DFT results

| crystal | symmetry | system | method | remark | result | expt. |
|---|---|---|---|---|---|---|
| SnGe3Te4 | Cm | +1.2% biaxial strain in the (001) plane | GGA-PBEsol | - | longest distance from Ge to its first shell of neighbours 3.204 Å; strain normal to the (001) plane -0.981 % | - |
| MnP-type nickel monosilicide | - | ε_[001] = -1.2%, uniaxial | PW91 | - | theoretical band gap 0.00 eV | unstrained NiSi (Pnma): band gap 0 eV (metallic, no gap) |
| La2Sb | I4/mmm | - | PW91 | - | density of states within about 0.2 eV of the Fermi level 1.374 states/eV per atom | - |
| Nb4CN3 | Pm-3m | lattice parameters set to Hf4CN3 values | GGA-PBE | - | bulk modulus 208 GPa | - |
| LiAlO2 | P3m1 | - | PBE+D3(BJ) | doubtful: it includes the strain energy of another functional's geometry | formation energy -2.54 eV per atom | LiAlO2 (P41212): formation enthalpy -1190 kJ/mol (298 K, Kubaschewski's thermochemical tables) |
| MnMoN2 | P-6m2 | lattice parameters set to WMoN2 values | PW91 | - | net magnetic moment 0.98 μB per atom | - |
| TiTaCSi | R3m | at 6 GPa | GGA-PBE | - | volume 13.2 Å³ per atom | - |
| NiAl5 | C2/m | +3% (001) biaxial strain | PET-OMat-S (machine-learned potential) | - | energy relative to the unstrained cell 7.658 meV/atom; mean in-plane stress, positive in tension 2.521 GPa | - |
| lithium scandium tetrafluoride | R-3m | - | r²SCAN | - | volume 11.0 Å³ per atom | - |
| lanthanum sulfofluoride | P4/nmm | - | GGA-PBEsol | - | lattice constant a 4.001 Å; lattice constant c 6.898 Å; density 5.712 g/cm³; mean distance to the nearest neighbour 2.668 Å | a = 4.044, c = 7.004 Å (diffraction), density 5.54 g/cm³ (tetragonal PbFCl type, X-ray density) |
| SnPbGe2 | R3m | - | GGA-PBEsol | - | density 6.509 g/cm³; mean distance to the nearest neighbour 2.678 Å; lattice constant a 4.394 Å; lattice constant c 43.14 Å; mean distance from the Pb site to its 4 nearest neighbours 2.715 Å | - |
| δ′-LiAl3 | Pm-3m | sheared by +6.75% between the [001] and [110] axes | GGA-PBEsol | - | density of states within about 0.2 eV of the Fermi level 0.327 states/eV per atom | - |